Simulation summary

Task: estimate the revTPSS result for CaPdSn6 in P4/mmm, no. 123.
Answer: volume 27.2 Å³ per atom

Q: What does CHGNet 0.3.0+D3(BJ) (machine-learned potential) give for YAuO2 in P6_3/mmc, no. 194 ((0001) plane strained biaxially by +0.5%)?
A: The energy relative to the unstrained cell is 0.310 meV/atom and the mean in-plane stress, positive in tension is 0.603 GPa.

Q: What does DFT-PBEsol give for InAu2SnBi in C2/m, no. 12 (remark: without LO-TO splitting)?
A: The highest zone-center phonon frequency is 163 cm⁻¹.

Q: What does DFT-PBEsol give for AlTi4W5 in P4/mmm, no. 123?
A: The volume is 15.4 Å³ per atom.

When MnSi (P213) is measured, the C11 is 316.5 GPa (cubic B20, single crystal, 300 K, resonant ultrasound spectroscopy) and the C12 is 85.23 GPa (single crystal, 6.5 K, ultrasonic pulse-echo).
Task: estimate the DFT (r2SCAN) result for FeSi-type MnSi.
Answer: density of states within about 0.2 eV of the Fermi level 0.274 states/eV per atom, spin polarisation near the Fermi level -51.41 %, shear modulus (Hill average) 105.5 GPa, Young's modulus (Hill average) 266.2 GPa, elastic constant C11 352.0 GPa and elastic constant C12 102.7 GPa

Q: What does PET-MAD-S 1.6 (machine-learned potential) give for WC-type ZrTe (uniaxial strain ∥ [1-100]: +1.5%)?
A: The energy relative to the unstrained cell is 1.824 meV/atom and the uniaxial stress, positive in tension is 1.520 GPa.

In the lab, unstrained NbS (P63/mmc) shows a volume of 15.42 Å³/atom (diffraction).
Q: What does hybrid DFT (HSE06) give for NiAs-type NbS (uniaxial strain ∥ [1-100]: +1.5%)?
A: The volume is 15.3 Å³ per atom.

Task: estimate the DFT-PBEsol result for Zr4ZnC2Bi in P-6m2, no. 187.
Answer: volume 17.3 Å³ per atom

Q: What does PET-OMAD-S (machine-learned potential) give for TiV2TaSi4 in Pmm2, no. 25 (remark: doubtful: it relaxed to a cell whose proportions differ from the given one's by over 8%)?
A: The bulk modulus is 167 GPa.

Task: estimate the DFT-PBEsol result for ordered LaCuAs0.75P0.25 in Imm2, no. 44 (at 1.5 GPa).
Answer: volume 20.1 Å³ per atom

Task: estimate the LDA (VWN) result for pyrite-type MnTe2 (remark: doubtful: differences from other cells or methods may come from unequal k-meshes, smearings or other settings).
Answer: spin polarisation near the Fermi level -33.22 %

Q: What does GW (G0W0@r2SCAN) give for InSiO3 in P-31m, no. 162?
A: The calculated smallest direct gap is 4.316 eV.

Q: What does DFT-PBEsol give for CoFe3N4 in Pc, no. 7?
A: The density of states within about 0.4 eV of the Fermi level is 0.595 states/eV per atom.

Task: estimate the hybrid DFT (HSE06) result for Np2Ni2In in P4/mbm, no. 127 (remark: not the ground state).
Answer: density of states within about 0.2 eV of the Fermi level 0.605 states/eV per atom, spin polarisation near the Fermi level 30.37 % and largest spin moment on one atom 3.555 μB

Q: What does DFT (r2SCAN) give for Al6Pd5Ni in Immm, no. 71?
A: The formation energy is -0.85 eV per atom.

Q: What does rigid-ion Morse (force field) give for SrNi3O4 in Pm-3n, no. 223 (remark: without LO-TO splitting)?
A: The highest zone-center phonon frequency is 677 cm⁻¹.

Task: estimate the DFT (LDA) result for C14H8Se2 in P2_1/c, no. 14 (at 6 GPa).
Answer: calculated band gap 1.91 eV

Q: What does hybrid DFT (HSE06) give for Ni2SiO4 in Fd-3m, no. 227 (uniaxial strain ∥ [111]: -1.5%, transverse dimensions constant) (remark: doubtful: two programs disagree under PBEsol)?
A: The calculated band gap is 4.59 eV.

Task: estimate the DFT-PBEsol result for Hf4TaC5 in I4/m, no. 87.
Answer: lowest optical phonon at the zone centre (negative if imaginary) 150.6 cm⁻¹

Task: estimate the hybrid DFT (HSE06) result for Au2ZnGa3 in P-4m2, no. 115.
Answer: calculated band gap 0.00 eV

Q: What does PET-OMAD-S (machine-learned potential) give for Cs2Hg2S3 in C2/m, no. 12?
A: The volume is 30.9 Å³ per atom.

Q: What does PET-MAD-S 1.6 (machine-learned potential) give for MgCdHg2Te4 in P4mm?
A: The formation energy is -0.39 eV per atom.

Task: estimate the HSE06+D3 result for CO2-III in Cmce (at 1 GPa).
Answer: calculated smallest direct gap 8.969 eV and hole mass (harmonic mean over directions) 2.616 m_e

Task: estimate the DFT-PBEsol result for CoPd3Ni3 in R3m.
Answer: net magnetic moment 0.65 μB per atom

Q: What does SevenNet-l3i5 (machine-learned potential) give for Li2CaMgI6 in R3, no. 146?
A: The formation energy is -1.35 eV per atom.

Q: What does hybrid DFT (HSE06) give for Ag2CoI4 in P-42m (spins parallel)?
A: The calculated band gap is 2.63 eV.

Task: estimate the MS2 result for MgZn4S4Te in I-4m2.
Answer: mean electron effective mass 0.19 electron masses

Task: estimate the hybrid DFT (HSE06) result for ordered Mn8Sn0.5Ge0.5 in C2/m, no. 12 (uniaxial strain ∥ [010]: +2.4%).
Answer: volume 11.0 Å³ per atom

Q: What does hybrid DFT (HSE06) give for ordered Zr1.5Ti1.5CN2 in Pmm2, no. 25 (uniaxial strain ∥ [010]: +2.4%)?
A: The density of states within about 0.4 eV of the Fermi level is 0.262 states/eV per atom.

Q: What does DFT-PBEsol give for HfSnW2O10 in Cm, no. 8?
A: The formation energy is -2.30 eV per atom.

Task: estimate the DFT-PBEsol result for La3Ni2S6 in I4/mmm (-1.2% biaxial strain in the (001) plane).
Answer: volume 20.6 Å³ per atom

Task: estimate the SevenNet-0+D3(BJ) (machine-learned potential) result for Cu4UO5 in I4/m.
Answer: volume 11.6 Å³ per atom